DFT results

Calculations on Ag2TeI4 (I4/m) with MACE-MPA-0 (machine-learned potential) yield a volume of 40.3 Å³ per atom. Calculations on Pb4SnS5 (C2/m) with HSE06 yield a volume of 26.2 Å³ per atom. Calculations on MgS₂ (No. 205) (+1% biaxial strain in the (001) plane) with PET-OMAD-S (machine-learned potential) yield a volume of 18.9 Å³ per atom. With BEEF-vdW, we obtain for MoCu2 (I4/mmm) a volume of 13.5 Å³ per atom. Calculations on Pb₂In₂STe₄ (No. 160) with r2SCAN+rVV10 yield a volume of 31.2 Å³ per atom. With r²SCAN, we obtain for bismuth tetratitanate (No. 12) (+2% biaxial strain in the (001) plane) a volume of 12.5 Å³ per atom. Experimentally, unstrained Bi2Ti4O11 (C2/m) has a volume of 12.24 Å³/atom (diffraction). Calculations on ordered Ba₀.₅Sr₀.₅ZnSn (No. 164) with PBEsol yield a volume of 28.7 Å³ per atom. With PBE0, we obtain for HfSiC₂ (No. 160) a volume of 13.0 Å³ per atom. With r2SCAN+SOC, we obtain for Ir₃PtGa₄ (No. 123) a volume of 14.1 Å³ per atom. With PBEsol, we obtain for SrCaAu2Ga2 (P-3m1) a volume of 22.5 Å³ per atom. Calculations on In2PSb (R3m) (at 6 GPa) with LDA yield a volume of 26.6 Å³ per atom. With PBEsol, we obtain for Au₂HgSiTe₄ (No. 121) a volume of 30.2 Å³ per atom. Calculations on ordered Hf₀.₅Ti₀.₅Ta₂ (No. 216) with r2SCAN+rVV10+SOC yield a volume of 19.1 Å³ per atom. With r²SCAN, we obtain for MnTiNbAu (No. 99) a volume of 16.5 Å³ per atom. Calculations on HgCN2 (P21/c) (-1.5% biaxial strain in the (010) plane) with r2SCAN+rVV10 yield a volume of 14.7 Å³ per atom. In the lab, unstrained HgCN2 (P21/c) shows a volume of 15.25 Å³/atom (diffraction). Calculations on RbCdInCl₆ (No. 149) with SevenNet-l3i5 (machine-learned potential) yield a volume of 32.4 Å³ per atom. With r²SCAN, we obtain for BeZnSe₂ (No. 122) a volume of 19.8 Å³ per atom. Calculations on PbSi₃Ge₄ (No. 160) with HSE06 yield a volume of 23.6 Å³ per atom. Calculations on potassium hexachlorostannate (No. 164) with HSE06 yield a volume of 30.9 Å³ per atom. As measured, K2SnCl6 (P4/mnc) has a volume of 27.61 Å³/atom (diffraction). Calculations on Pb₃GeO (No. 74) with MACE-MPA-0 (machine-learned potential) yield a volume of 24.7 Å³ per atom. With r²SCAN, we obtain for HfTiSi (No. 139) a volume of 17.1 Å³ per atom. With HSE06, we obtain for PtAg₂Cu₃ (No. 187) a volume of 14.6 Å³ per atom. With PET-OMat-S (machine-learned potential), we obtain for VCoGe (No. 216) a volume of 14.0 Å³ per atom. Calculations on CsKAgSb (No. 11) with HSE06 yield a volume of 38.7 Å³ per atom.